Computed values

compound & space group & case & theory & remark & result & measured \\
\hline
HfZr$_4$Zn & No. 123 & +0.75% (100) biaxial strain & DFT (PBEsol) & - & electronic density of states near the Fermi level (within about 0.2 eV) 1.206 states/eV per atom; E(ε) − E(0) 0.959 meV per atom; mean in-plane normal stress in the tension-positive convention 1.152 GPa & - \\
Co2Ag3Al3 & P4/mmm & at 5 GPa & hybrid DFT (HSE06) & - & electronic density of states near the Fermi level (within about 0.2 eV) 0.237 states/eV per atom; spin polarization around the Fermi energy -9.63 %; maximum local spin moment 1.538 μ_B & - \\
YHfTaO$_6$ & No. 163 & - & DFT (r2SCAN) & - & electron effective mass m* 1.17 m₀ & - \\
Ag3AlF8 & C222 & +2% uniaxial strain along [100], other dimensions held & AM05 & - & electronic density of states near the Fermi level (within about 0.4 eV) 0.547 states/eV per atom & - \\
Pb$_3$Be$_3$S$_2$Se$_4$ & No. 8 & under uniaxial strain of +0.75% in the [010] direction & hybrid DFT (HSE06) & - & strong-absorption edge at α = 10 × 10⁴ cm⁻¹ 2.525 eV; real part of the complex refractive index at 193 nm 1.988; imaginary part of the refractive index at 193 nm 2.042 & - \\
SnHgZn2S4 & I-42m & -3% biaxial strain in the (001) plane & hybrid DFT (HSE06) & - & computed direct band gap 2.159 eV; hole effective mass m$_h$* harmonically averaged over directions 1.246 m₀; E(ε) − E(0) 7.755 meV per atom; mean in-plane normal stress in the tension-positive convention -1.691 GPa & - \\
MnFeAu$_4$Pd$_3$ & No. 2 & P$\bar{1}$ ordered phase, 100% dissimilar pairs & hybrid DFT (HSE06) & - & electronic density of states near the Fermi level (within about 0.4 eV) 0.294 states/eV per atom; spin polarization around the Fermi energy -17.27 %; maximum local spin moment 4.515 μ_B & - \\
Zr$_2$MoSi$_2$ & No. 127 & - & DFT (r2SCAN) & - & atomic volume 17.1 Å^3/atom & - \\
SnO$_2$ & No. 87 & - & DFT (PBEsol) & - & computed direct band gap 2.050 eV & SnO2 (rutile, P42/mnm): band gap = 3.62 eV (298 K) \\
Y$_2$SnC & No. 194 & - & rev-vdW-DF2 & - & computed electronic band gap 0.00 eV & - \\
C$_4$H$_9$NO$_4$Se & No. 7 & - & rVV10 & - & computed direct band gap 3.643 eV & - \\
PuCo3 & R-3m & - & WC & doubtful & computed electronic band gap 0.00 eV & - \\
FeNi$_8$Ag$_2$ & No. 12 & - & EAM (force field) & - & atomic volume 12.4 Å^3/atom & - \\
Hg$_4$Zn$_2$S$_3$Te$_3$ & No. 156 & - & DFT (r2SCAN) & - & computed electronic band gap 0.00 eV & - \\
orthorhombic MgSiN$_2$ & - & under uniaxial strain of +1.6% in the [001] direction & hybrid DFT (HSE06) & - & computed direct band gap 5.904 eV; hole effective mass m$_h$* harmonically averaged over directions 1.363 m₀; E(ε) − E(0) 2.544 meV per atom; uniaxial stress (tension positive) 4.914 GPa & MgSiN2 (Pna21): smallest direct gap = 6.35 eV (film, optical transmittance) \\
BaPtPb$_3$ & No. 107 & - & DFT (r2SCAN) & - & crystallographic density D$_x$ 10.54 g/cm3; average nearest-neighbour interatomic distance 2.940 Å; unit-cell edge length a 5.094 Å; cell length c 11.58 Å; avg. NN distance at the Pt site (5 neighbors) 2.770 Å & - \\
IrCo12Ga3 & P4/mmm & - & SevenNet-0 (machine-learned potential) & - & isotropic shear modulus μ (Hill approximation) 57.73 GPa; aggregate Young's modulus Y (VRH) 156.9 GPa; c$_{11}$ 220.8 GPa; c$_{12}$ 162.8 GPa; c$_{13}$ 169.2 GPa; c$_{33}$ 227.0 GPa & - \\
HgTe & No. 216 & - & hybrid DFT (HSE06) & - & computed electronic band gap 0.00 eV & band gap = 0.0 eV (zincblende, 298 K, zero-gap, direct) \\
NbRu$_3$O$_8$ & No. 12 & - & revTPSS & - & electronic density of states near the Fermi level (within about 0.4 eV) 0.691 states/eV per atom & - \\
ilmenite-type ZnTiO$_3$ & - & +3% (0001) biaxial strain & hybrid DFT (HSE06) & - & computed electronic band gap 4.72 eV & unstrained ZnTiO3 (R-3): band gap = 3.1 eV \\
Cd$_2$Be$_4$Se$_3$Te$_3$ & No. 156 & +1.6% (0001) biaxial strain & GAM & - & computed direct band gap 0.607 eV & - \\
Rb2K2CdP2 & R-3m & - & DFT (PBEsol) & - & bulk modulus 16 GPa & - \\
Fe$_4$TiSi$_3$ & No. 123 & - & DFT (PBEsol) & - & atomic volume 10.7 Å^3/atom & - \\
Li$_6$TaBiO$_8$ & No. 42 & -3% [010] uniaxial strain, lateral dimensions fixed & hybrid DFT (HSE06) & - & average nearest-neighbour interatomic distance 1.961 Å; shortest Bi nearest-neighbour distance 1.994 Å; maximum distance from Bi to its first-shell neighbors 2.178 Å & - \\
TiCu$_5$ & No. 216 & - & hybrid DFT (HSE06) & - & ΔE$_f$ 0.05 eV/atom & - \\
Y$_4$PdNi$_2$Zn & No. 166 & - & BEEF-vdW & - & electronic density of states near the Fermi level (within about 0.2 eV) 0.765 states/eV per atom & - \\
Pt5Zn3 & Cmmm & - & DFT (r2SCAN) & - & unit-cell edge length a 7.388 Å; b-axis lattice constant 7.945 Å; cell length c 3.972 Å; crystallographic density D$_x$ 16.69 g/cm3; average nearest-neighbour interatomic distance 2.669 Å; shortest Pt nearest-neighbour distance 2.601 Å & - \\
C$_3$I$_3$N$_3$ & No. 167 & at 3 GPa & r2SCAN+D3(BJ) & - & computed direct band gap 2.471 eV & - \\
TaFeGa$_5$ & No. 123 & - & WC & - & 589 nm reflectivity 50.97 %; real part of the complex refractive index at 589 nm 3.154; imaginary part of the refractive index at 589 nm 2.911; real part of the complex refractive index at 193 nm 1.162; imaginary part of the refractive index at 193 nm 2.971 & - \\
MnRh2Ge4 & P4/mmm & - & DFT (r2SCAN) & - & atomic volume 14.8 Å^3/atom & - \\
SiO2 & Fd-3m & - & DFT (PBEsol) & - & ΔE$_f$ -2.75 eV/atom & formation enthalpy = -216.1 kcal/mol (β-cristobalite, 298 K) \\
B$_5$AlN$_4$P$_2$ & No. 146 & - & r2SCAN0 & - & strong-absorption edge at α = 10 × 10⁴ cm⁻¹ 5.070 eV; 589 nm reflectivity 17.79 %; real part of the complex refractive index at 589 nm 2.459; imaginary part of the refractive index at 589 nm 0.000; real part of the complex refractive index at 193 nm 3.079; imaginary part of the refractive index at 193 nm 0.961 & - \\